{"compound": "monoclinic O3Sn2", "space_group": "C2/m, #12", "system": "+2% isotropic strain within the (001) plane", "method": "rVV10", "min. optical phonon freq. at Γ (imag. as negative) [cm⁻¹]": 58.07}
{"compound": "Ti3Ta2NbMn3Ru3", "space_group": "Cmm2", "method": "PET-OMat-S (machine-learned potential)", "E_form [eV per atom]": -0.45}
{"compound": "titanite-type CaGe2O5", "space_group": "C2/c, #15", "method": "MS1", "calculated VBM–CBM gap [eV]": 3.14}
{"compound": "cubic AgAuNi2", "space_group": "Fm-3m, #225", "system": "lattice fixed to that of Ni2AuSn", "method": "HSE06", "remark": "doubtful: the run may have ended in a false, metastable or unconverged electronic or spin state; without LO-TO splitting", "maximum zone-center phonon frequency (no LO-TO splitting) [cm⁻¹]": 229}
{"compound": "hexagonal CuLuSn", "space_group": "P63mc, #186", "method": "PET-OMAD-S (machine-learned potential)", "average volume per atom [Å^3/atom]": 20.0}
{"compound": "Mg2CdZn2Se5", "space_group": "R3m", "system": "+1.5% biaxial strain in the (0001) plane", "method": "r²SCAN", "ε_s": 8.8}
{"compound": "tetragonal BaOSnSr2", "space_group": "P4/mmm, #123", "method": "SevenNet-0 (machine-learned potential)", "E_form [eV per atom]": -1.50}
{"compound": "trigonal CdLiO2Rb", "space_group": "P3m1, #156", "method": "PBEsol", "min. optical phonon freq. at Γ (imag. as negative) [cm⁻¹]": 73.71}
{"compound": "rhombohedral BiNaO6Sn2", "space_group": "R3, #146", "method": "HSE06", "mass density [g cm⁻³]": 7.276, "average nearest-neighbour interatomic distance [Å]": 2.104, "a-axis length [Å]": 5.646, "average distance from the Sn site to its 6 nearest neighbors [Å]": 2.067}
{"compound": "B20 NiSi", "space_group": "P213, #198", "system": "+1.2% strain applied along the [111] axis", "experimental value": "unstrained NiSi (Pnma): volume = 12.15 Å³/atom (diffraction)", "method": "PET-OMat-S (machine-learned potential)", "average volume per atom [Å^3/atom]": 11.5}
{"compound": "cubic AgSc2Sn", "space_group": "Fm-3m, #225", "method": "TPSS", "density of electronic states g(E) within roughly 0.2 eV on either side of the Fermi level [states/eV per atom]": 1.100, "average Fermi velocity [10⁵ m/s]": 1.864}
{"compound": "Heusler NbNi2Sn", "method": "HSE06", "min. optical phonon freq. at Γ (imag. as negative) [cm⁻¹]": 134.9}
{"compound": "tetragonal AgAu5Zn", "space_group": "P4/mmm, #123", "method": "PBEsol+D3(BJ)", "density of electronic states g(E) within roughly 0.2 eV on either side of the Fermi level [states/eV per atom]": 0.270}
{"compound": "rhombohedral Be6CdS7", "space_group": "R3m, #160", "method": "HISS", "average volume per atom [Å^3/atom]": 15.5}
{"compound": "PtLi3", "space_group": "Pmmm", "method": "HSE06", "density of electronic states g(E) within roughly 0.2 eV on either side of the Fermi level [states/eV per atom]": 0.255, "average Fermi velocity [10⁵ m/s]": 8.110}
{"compound": "tetragonal FeHfNiSi2", "space_group": "I-4m2, #119", "method": "AM05", "average volume per atom [Å^3/atom]": 13.1}
{"compound": "RhSn2", "space_group": "Fm-3m", "method": "SevenNet-0 (machine-learned potential)", "compression modulus [GPa]": 85}
{"compound": "monoclinic InP3Sb4", "space_group": "Cm, #8", "system": "lattice fixed to that of InB3Sb4", "method": "PBEsol", "remark": "without LO-TO splitting", "maximum zone-center phonon frequency (no LO-TO splitting) [cm⁻¹]": 432}
{"compound": "1T-NbTe2", "space_group": "P-3m1, #164", "system": "+1.5% strain applied along the [11-20] axis", "experimental value": "unstrained NbTe2 (C2/m): volume = 26.20 Å³/atom (diffraction)", "method": "r2SCAN+D3(BJ)", "average volume per atom [Å^3/atom]": 27.1}
{"compound": "monoclinic As4CsMg3RbSi", "space_group": "P2, #3", "method": "r²SCAN", "remark": "without LO-TO splitting", "maximum zone-center phonon frequency (no LO-TO splitting) [cm⁻¹]": 379}
{"compound": "triclinic BeSeTeZn", "space_group": "P1, #1", "method": "MACE-MPA-0 (machine-learned potential)", "average volume per atom [Å^3/atom]": 23.3}
{"compound": "orthorhombic AlAs2Ga3P2", "space_group": "Pmm2, #25", "method": "PBEsol", "E_form [eV per atom]": -0.39}
{"compound": "hexagonal Al4MgSr", "space_group": "P6/mmm, #191", "system": "uniaxial strain ∥ [11-20]: +2%, transverse dimensions constant", "method": "r²SCAN", "average nearest-neighbour interatomic distance [Å]": 2.867, "shortest bond length from Sr to its first coordination sphere [Å]": 3.465, "maximum first-shell bond length around strontium [Å]": 3.656}
{"compound": "monoclinic MgPb4Se5", "space_group": "C2/m, #12", "method": "HSE06", "calculated VBM–CBM gap [eV]": 1.04}